When Sc3Au2Ga4 (C2/m) is calculated with r2SCAN, the a is 10.12 Å, the unit cell dimension b is 4.374 Å, the unit-cell edge length c is 8.159 Å, the crystallographic density Dx is 8.202 g/cm3, the mean distance to the closest neighbouring atom is 2.654 Å and the lattice angle β of the conventional cell is 115.1 °.
When C5H14ClN3 (P21/c) (at 4 GPa) is calculated with HSE06+D3, the a is 6.641 Å, the unit cell dimension b is 11.86 Å, the unit-cell edge length c is 9.497 Å, the crystallographic density Dx is 1.520 g/cm3, the mean distance to the closest neighbouring atom is 1.153 Å and the shortest Cl–neighbor distance in the first coordination shell is 2.073 Å. Measurements on C5H14ClN3 (P21/c) find a = 6.969 Å (120 K, X-ray diffraction, on the paper's own axes).
We ran r2SCAN on CrTa11 (Cmmm, #65) (+0.8% biaxial strain in the (100) plane) and found that its a is 4.588 Å, its unit cell dimension b is 13.99 Å, its unit-cell edge length c is 6.611 Å, its crystallographic density Dx is 15.99 g/cm3, its mean distance to the closest neighbouring atom is 2.793 Å and its shortest Cr–neighbor distance in the first coordination shell is 2.765 Å.
We ran r2SCAN on Mg4Rh2PtAu (R-3m) (+1% biaxial strain in the (0001) plane) and found that its a is 4.465 Å, its unit-cell edge length c is 21.54 Å, its crystallographic density Dx is 9.311 g/cm3, its mean distance to the closest neighbouring atom is 2.670 Å, its shortest Rh–neighbor distance in the first coordination shell is 2.667 Å and its d_max from Rh to its first coordination shell is 2.752 Å.
We ran PBEsol on Al2GeMn (Cmcm, #63) (no spin) and found that its a is 3.833 Å, its unit cell dimension b is 7.589 Å, its unit-cell edge length c is 7.872 Å, its crystallographic density Dx is 5.265 g/cm3 and its mean distance to the closest neighbouring atom is 2.474 Å.
We ran r2SCAN+D3(BJ) on Cl8OPSb (Pnma, #62) (at 1.5 GPa) and found that its a is 15.76 Å, its unit cell dimension b is 7.747 Å, its unit-cell edge length c is 8.570 Å, its crystallographic density Dx is 2.872 g/cm3, its mean distance to the closest neighbouring atom is 2.069 Å and its shortest Sb–neighbor distance in the first coordination shell is 2.143 Å. Experiment gives Cl8OPSb (Pnma) a = 16.42, b = 8.06, c = 8.93 Å (diffraction, on the paper's own axes).
We ran PBEsol on CoCr5 (Cmmm, #65) (remark: doubtful) and found that its a is 3.961 Å, its unit cell dimension b is 11.87 Å, its unit-cell edge length c is 2.840 Å, its crystallographic density Dx is 7.928 g/cm3 and its mean distance to the closest neighbouring atom is 2.422 Å.
When CoSi2Ti2 (C2/m, #12) is calculated with r2SCAN, the a is 9.436 Å, the unit cell dimension b is 3.718 Å, the unit-cell edge length c is 8.896 Å, the crystallographic density Dx is 5.096 g/cm3, the mean distance to the closest neighbouring atom is 2.355 Å and the lattice angle β of the conventional cell is 118.3 °.